Computed values

Within MACE-MPA-0 (machine-learned potential), Ni2In2SnSb (P-4m2) is found to have a G_VRH of 30.59 GPa, a Young's modulus (Voigt–Reuss–Hill average) of 80.20 GPa, an elastic modulus C11 of 108.7 GPa, an elastic modulus C12 of 63.50 GPa, an elastic modulus C13 of 43.55 GPa and an elastic modulus C33 of 118.5 GPa.
Within MACE-MPA-0 (machine-learned potential), CrTaC2 (P4/mmm) is found to have a G_VRH of 152.5 GPa, a Young's modulus (Voigt–Reuss–Hill average) of 389.2 GPa, an elastic modulus C11 of 497.8 GPa, an elastic modulus C12 of 227.2 GPa, an elastic modulus C13 of 153.3 GPa and an elastic modulus C33 of 549.3 GPa.
Within MACE-MPA-0 (machine-learned potential), GdNiAl3 (I4mm) is found to have a G_VRH of 50.05 GPa, a Young's modulus (Voigt–Reuss–Hill average) of 125.3 GPa, an elastic modulus C11 of 145.6 GPa, an elastic modulus C12 of 37.32 GPa, an elastic modulus C13 of 59.69 GPa and an elastic modulus C33 of 156.6 GPa.
KMo2S6 (Fd-3m) was studied in MACE-MPA-0 (machine-learned potential), where its G_VRH equals 14.38 GPa, its Young's modulus (Voigt–Reuss–Hill average) equals 36.71 GPa, its elastic modulus C11 equals 42.97 GPa, its elastic modulus C12 equals 19.60 GPa, its elastic modulus C44 equals 16.51 GPa and its Poisson's ratio ν_H in the Hill approximation equals 0.277.
In the lab, Pd (Fm-3m) shows a shear modulus of 43 GPa (polycrystal), a Young's modulus of 117 GPa (99.5% purity), a C11 of 227.1 GPa (single crystal, 300 K), a C12 of 176 GPa (single crystal, 300 K), a C44 of 71.7 GPa (single crystal, 300 K, adiabatic) and a Poisson's ratio of 0.39 (296 K, annealed). palladium (Fm-3m) was studied in SevenNet-0 (machine-learned potential), where its G_VRH equals 44.52 GPa, its Young's modulus (Voigt–Reuss–Hill average) equals 122.5 GPa, its elastic modulus C11 equals 192.3 GPa, its elastic modulus C12 equals 150.1 GPa, its elastic modulus C44 equals 72.93 GPa and its Poisson's ratio ν_H in the Hill approximation equals 0.376.
Within MEAM (force field), iron palladium (P3m1) is found to have a G_VRH of 46.84 GPa, a Young's modulus (Voigt–Reuss–Hill average) of 128.9 GPa, an elastic modulus C11 of 276.7 GPa, an elastic modulus C12 of 165.2 GPa, an elastic modulus C13 of 117.8 GPa and an elastic modulus C33 of 227.1 GPa.
Hg3S2Te (I-4m2) was studied in GGA-PBE, where its G_VRH equals 12.71 GPa, its Young's modulus (Voigt–Reuss–Hill average) equals 34.76 GPa, its elastic modulus C11 equals 69.04 GPa, its elastic modulus C12 equals 25.05 GPa, its elastic modulus C13 equals 38.03 GPa and its elastic modulus C33 equals 52.20 GPa.
IrCu (C2/m) was studied in SevenNet-l3i5 (machine-learned potential), where its G_VRH equals 34.53 GPa, its Young's modulus (Voigt–Reuss–Hill average) equals 97.81 GPa, its Poisson's ratio ν_H in the Hill approximation equals 0.416, its longitudinal sound velocity v_l (polycrystalline) equals 4.012 km/s, its transverse elastic wave velocity in the polycrystal equals 1.519 km/s and its Debye temperature from elastic constants equals 211.9 K.
PbCuPF (P4/mmm) was studied in PET-MAD-S 1.6 (machine-learned potential), where its G_VRH equals 28.84 GPa, its Young's modulus (Voigt–Reuss–Hill average) equals 75.20 GPa, its elastic modulus C11 equals 73.07 GPa, its elastic modulus C12 equals 38.63 GPa, its elastic modulus C13 equals 33.21 GPa and its elastic modulus C33 equals 306.9 GPa.
lithium bismuthate (R-3c) (on the lattice of LiNbO3) was studied in SevenNet-0 (machine-learned potential), where its G_VRH equals 53.84 GPa, its Young's modulus (Voigt–Reuss–Hill average) equals 145.5 GPa, its elastic modulus C11 equals 254.2 GPa, its elastic modulus C12 equals 143.5 GPa, its elastic modulus C13 equals 127.0 GPa and its elastic modulus C33 equals 187.7 GPa.
LiAuTe (Cmcm) was studied in PET-OMat-S (machine-learned potential) (remark: doubtful), where its G_VRH equals 11.53 GPa, its Young's modulus (Voigt–Reuss–Hill average) equals 31.57 GPa, its Poisson's ratio ν_H in the Hill approximation equals 0.369, its longitudinal sound velocity v_l (polycrystalline) equals 2.733 km/s, its transverse elastic wave velocity in the polycrystal equals 1.245 km/s and its Debye temperature from elastic constants equals 143.5 K.
Within SevenNet-0 (machine-learned potential), Cs6O2BrI (P4/mmm) is found to have a G_VRH of 7.47 GPa, a Young's modulus (Voigt–Reuss–Hill average) of 19.35 GPa, an elastic modulus C11 of 27.45 GPa, an elastic modulus C12 of 10.00 GPa, an elastic modulus C13 of 9.86 GPa and an elastic modulus C33 of 27.46 GPa.